When LaZn<sub>2</sub>Al [Cmcm] is calculated with r2SCAN (remark: metallic, and in good metals electrons carry most of the heat), the B/G is 1.48, the longitudinal wave speed c<sub>L</sub> is 4.71 km s⁻¹, the transverse sound velocity is 2.81 km s⁻¹, the Debye velocity is 3.11 km s⁻¹, the Debye temperature is 337 K and the minimum lattice thermal conductivity is 0.76 W/(m·K).
We ran r2SCAN+rVV10 on C13H8ClCuN5O [P21/m] and found that its B/G is 2.42, its longitudinal wave speed c<sub>L</sub> is 3.74 km s⁻¹, its transverse sound velocity is 1.93 km s⁻¹, its Debye velocity is 2.16 km s⁻¹, its Debye temperature is 298 K and its minimum lattice thermal conductivity is 0.91 W/(m·K).
We ran r2SCAN on Sr<sub>2</sub>Ag<sub>2</sub>AsP [P-6m2] and found that its B/G is 1.58, its longitudinal wave speed c<sub>L</sub> is 4.35 km s⁻¹, its transverse sound velocity is 2.55 km s⁻¹, its Debye velocity is 2.82 km s⁻¹, its Debye temperature is 291 K and its minimum lattice thermal conductivity is 0.63 W/(m·K).
When filled skutterudite ThRu<sub>4</sub>P<sub>12</sub> is calculated with r2SCAN, the B/G is 1.39, the longitudinal wave speed c<sub>L</sub> is 7.40 km s⁻¹, the transverse sound velocity is 4.48 km s⁻¹, the Debye velocity is 4.96 km s⁻¹, the Debye temperature is 592 K and the minimum lattice thermal conductivity is 1.5 W/(m·K).
We ran r2SCAN+U on NaFe(SeO<sub>4</sub>)<sub>2</sub> [C2/m] and found that its B/G is 1.37, its longitudinal wave speed c<sub>L</sub> is 4.57 km s⁻¹, its transverse sound velocity is 2.78 km s⁻¹, its Debye velocity is 3.07 km s⁻¹, its Debye temperature is 385 K and its minimum lattice thermal conductivity is 1.0 W/(m·K).
When disodium disilicate (Na<sub>2</sub>Si<sub>2</sub>O<sub>5</sub>) [P2<sub>1</sub>/c] is calculated with r2SCAN, the B/G is 1.35, the longitudinal wave speed c<sub>L</sub> is 6.15 km s⁻¹, the transverse sound velocity is 3.75 km s⁻¹, the Debye velocity is 4.14 km s⁻¹, the Debye temperature is 525 K and the minimum lattice thermal conductivity is 1.4 W/(m·K).
When Hg2AsCl2 [C2/m] is calculated with r2SCAN+rVV10, the B/G is 5.17, the longitudinal wave speed c<sub>L</sub> is 2.85 km s⁻¹, the transverse sound velocity is 1.12 km s⁻¹, the Debye velocity is 1.26 km s⁻¹, the Debye temperature is 128 K and the minimum lattice thermal conductivity is 0.33 W/(m·K).
We ran r2SCAN+rVV10 on BaGeTe3 [C2/m, monoclinic] and found that its B/G is 3.39, its longitudinal wave speed c<sub>L</sub> is 2.52 km s⁻¹, its transverse sound velocity is 1.16 km s⁻¹, its Debye velocity is 1.30 km s⁻¹, its Debye temperature is 117 K and its minimum lattice thermal conductivity is 0.25 W/(m·K).
When Y<sub>2</sub>Ni<sub>2</sub>Ag<sub>3</sub> [Cmmm] is calculated with r2SCAN (remark: metallic, and in good metals electrons carry most of the heat), the B/G is 2.69, the longitudinal wave speed c<sub>L</sub> is 4.11 km s⁻¹, the transverse sound velocity is 2.05 km s⁻¹, the Debye velocity is 2.30 km s⁻¹, the Debye temperature is 257 K and the minimum lattice thermal conductivity is 0.64 W/(m·K).
When BaGa<sub>2</sub>Sn<sub>2</sub> [I4/mmm] is calculated with r2SCAN (remark: metallic, and in good metals electrons carry most of the heat), the B/G is 2.39, the longitudinal wave speed c<sub>L</sub> is 3.42 km s⁻¹, the transverse sound velocity is 1.77 km s⁻¹, the Debye velocity is 1.98 km s⁻¹, the Debye temperature is 197 K and the minimum lattice thermal conductivity is 0.43 W/(m·K).
When Y<sub>2</sub>HfAg [P4/mmm] is calculated with r2SCAN (remark: metallic, and in good metals electrons carry most of the heat), the B/G is 2.05, the longitudinal wave speed c<sub>L</sub> is 3.84 km s⁻¹, the transverse sound velocity is 2.09 km s⁻¹, the Debye velocity is 2.33 km s⁻¹, the Debye temperature is 236 K and the minimum lattice thermal conductivity is 0.52 W/(m·K).
When Mg<sub>7</sub>Pd [R-3m] is calculated with r2SCAN (remark: metallic, and in good metals electrons carry most of the heat), the B/G is 2.12, the longitudinal wave speed c<sub>L</sub> is 5.35 km s⁻¹, the transverse sound velocity is 2.87 km s⁻¹, the Debye velocity is 3.21 km s⁻¹, the Debye temperature is 352 K and the minimum lattice thermal conductivity is 0.84 W/(m·K).
We ran r2SCAN on Pd<sub>7</sub>GaGe<sub>2</sub> [I4/mmm] (remark: metallic, and in good metals electrons carry most of the heat) and found that its B/G is 3.18, its longitudinal wave speed c<sub>L</sub> is 4.77 km s⁻¹, its transverse sound velocity is 2.24 km s⁻¹, its Debye velocity is 2.53 km s⁻¹, its Debye temperature is 301 K and its minimum lattice thermal conductivity is 0.82 W/(m·K).
We ran r2SCAN+U on CaMnSiO<sub>4</sub> [Pnma] and found that its B/G is 2.19, its longitudinal wave speed c<sub>L</sub> is 7.14 km s⁻¹, its transverse sound velocity is 3.80 km s⁻¹, its Debye velocity is 4.24 km s⁻¹, its Debye temperature is 540 K and its minimum lattice thermal conductivity is 1.5 W/(m·K).
When La<sub>4</sub>ZrAs<sub>5</sub> [I4] is calculated with r2SCAN+rVV10 (remark: metallic, and in good metals electrons carry most of the heat), the B/G is 1.62, the longitudinal wave speed c<sub>L</sub> is 4.76 km s⁻¹, the transverse sound velocity is 2.77 km s⁻¹, the Debye velocity is 3.07 km s⁻¹, the Debye temperature is 304 K and the minimum lattice thermal conductivity is 0.63 W/(m·K).
When CaLaIr<sub>2</sub>Ga [Imm2] is calculated with r2SCAN (remark: metallic, and in good metals electrons carry most of the heat), the B/G is 2.69, the longitudinal wave speed c<sub>L</sub> is 3.98 km s⁻¹, the transverse sound velocity is 1.98 km s⁻¹, the Debye velocity is 2.23 km s⁻¹, the Debye temperature is 239 K and the minimum lattice thermal conductivity is 0.58 W/(m·K).
When monoclinic praseodymium dititanate is calculated with r2SCAN, the B/G is 2.04, the longitudinal wave speed c<sub>L</sub> is 6.62 km s⁻¹, the transverse sound velocity is 3.61 km s⁻¹, the Debye velocity is 4.02 km s⁻¹, the Debye temperature is 515 K and the minimum lattice thermal conductivity is 1.4 W/(m·K).
We ran r2SCAN+rVV10 on dipotassium diselenide (K<sub>2</sub>Se<sub>2</sub>) [P-62m] and found that its B/G is 1.96, its longitudinal wave speed c<sub>L</sub> is 3.34 km s⁻¹, its transverse sound velocity is 1.84 km s⁻¹, its Debye velocity is 2.05 km s⁻¹, its Debye temperature is 188 K and its minimum lattice thermal conductivity is 0.37 W/(m·K).
When BaSb [P-6m2] is calculated with r2SCAN+rVV10, the B/G is 1.85, the longitudinal wave speed c<sub>L</sub> is 3.20 km s⁻¹, the transverse sound velocity is 1.79 km s⁻¹, the Debye velocity is 2.00 km s⁻¹, the Debye temperature is 170 K and the minimum lattice thermal conductivity is 0.31 W/(m·K).
We ran r2SCAN+rVV10 on rubidium tetrachlorocadmate (Rb<sub>2</sub>CdCl<sub>4</sub>) [I4/mmm] and found that its B/G is 2.66, its longitudinal wave speed c<sub>L</sub> is 3.39 km s⁻¹, its transverse sound velocity is 1.70 km s⁻¹, its Debye velocity is 1.90 km s⁻¹, its Debye temperature is 181 K and its minimum lattice thermal conductivity is 0.38 W/(m·K).
We ran r2SCAN on Sr<sub>5</sub>Ag<sub>2</sub>O<sub>8</sub> [I4/mmm] and found that its B/G is 2.48, its longitudinal wave speed c<sub>L</sub> is 5.13 km s⁻¹, its transverse sound velocity is 2.63 km s⁻¹, its Debye velocity is 2.95 km s⁻¹, its Debye temperature is 356 K and its minimum lattice thermal conductivity is 0.95 W/(m·K).
We ran r2SCAN on CsUO<sub>2</sub>(SeO<sub>3</sub>)Cl [P2<sub>1</sub>/c] and found that its B/G is 1.74, its longitudinal wave speed c<sub>L</sub> is 2.35 km s⁻¹, its transverse sound velocity is 1.34 km s⁻¹, its Debye velocity is 1.49 km s⁻¹, its Debye temperature is 158 K and its minimum lattice thermal conductivity is 0.36 W/(m·K).
When Ag<sub>25</sub>Bi<sub>3</sub>O<sub>18</sub> [P-3] is calculated with r2SCAN, the B/G is 6.76, the longitudinal wave speed c<sub>L</sub> is 3.55 km s⁻¹, the transverse sound velocity is 1.25 km s⁻¹, the Debye velocity is 1.42 km s⁻¹, the Debye temperature is 168 K and the minimum lattice thermal conductivity is 0.53 W/(m·K).
When monostrontium ruthenate (SrRuO<sub>3</sub>) [P2<sub>1</sub>/m] is calculated with r2SCAN, the B/G is 2.21, the longitudinal wave speed c<sub>L</sub> is 6.01 km s⁻¹, the transverse sound velocity is 3.20 km s⁻¹, the Debye velocity is 3.57 km s⁻¹, the Debye temperature is 451 K and the minimum lattice thermal conductivity is 1.2 W/(m·K). Experimentally, SrRuO3 (Pnma) has a longitudinal speed of sound of 6.312 km/s (polycrystal, 295 K, experimental column of Table IV) and a transverse speed of sound of 3.083 km/s (polycrystal, 295 K, experimental column of Table IV). Experimentally, SrRuO3 (orthorhombic distorted perovskite, Pnma) has a Debye temperature of 368 K (ceramic, calorimetric, thermal relaxation calorimetry).